Computed values

Ca₂CdAsBi (Cmc2₁) was studied in SOGGA (remark: doubtful: it includes the strain energy of another functional's geometry), where its formation energy per atom equals -0.8 eV/atom. Within SCAN, iridium germanide (IrGe) (Pnma) (remark: doubtful: it includes the strain energy of another functional's geometry) is found to have a formation energy per atom of -0.4 eV/atom. In the lab, it shows a formation enthalpy of -66.2 kJ/mol (by direct synthesis calorimetry). Within M05, Li₂CdSiSe₄ (I4̄2m) is found to have a theoretical minimum direct band gap of 3.956 eV. Within hybrid DFT (HSE06), gold bismuth selenide (Au₂BiSe) (R3̄m) is found to have a density of states within about 0.2 eV of the Fermi energy of 0.371 states/eV per atom and an avg. Fermi velocity vF of 8.154 10⁵ m/s. cobalt platinum titanium silicide (Co₂PtTiSi₂) (P4̄m2) (on the lattice of Co2PtNiSi2) was studied in DFT (r2SCAN), where its density of states within about 0.2 eV of the Fermi energy equals 0.807 states/eV per atom. Within hybrid DFT (HSE06), ordered CoSi₀.₅Ge₀.₅ (P2₁) is found to have a volume per atom of 11 Å3/atom. Within hybrid DFT (HSE06), nickel zirconium oxide (NiZrO₃) (R3̄) is found to have an a of 5.316 Å, a cell length c of 13.95 Å, a mass density of 5.774 g/cm^3 and a mean nearest-neighbor separation of 2.037 Å. barium strontium gold oxide (Ba₃SrAu₂O) (Cmme) was studied in optB88-vdW (remark: doubtful: it includes the strain energy of another functional's geometry), where its ΔE relative to the Immm configuration equals -2.760 meV atom⁻¹. Co2AgNi (P4/mmm) was studied in EAM (force field), where its c44 equals 71.81 GPa, its isotropic Poisson ratio (VRH) equals 0.354, its longitudinal acoustic velocity (polycrystalline average) equals 4.776 km/s, its polycrystalline transverse sound velocity equals 2.270 km/s and its θD from the mean sound velocity equals 324.3 K. L10 NiPt (P4/mmm) (+1.2% biaxial strain in the (100) plane) was studied in hybrid DFT (HSE06), where its net spin moment equals 0.7 μ_B/atom. When unstrained Ni0.5Pt0.5 (alloy, Fm-3m) is measured, the saturation moment per atom is 0.22 μB (average moment per atom). Within PET-OMAD-S (machine-learned potential), platinum zinc phosphide (Pt₅ZnP) (P4/mmm) is found to have a volume per atom of 15 Å3/atom. Ba₂Cd₂Sb₂O (I4/mmm) was studied in N12, where its formation energy per atom equals -0.9 eV/atom.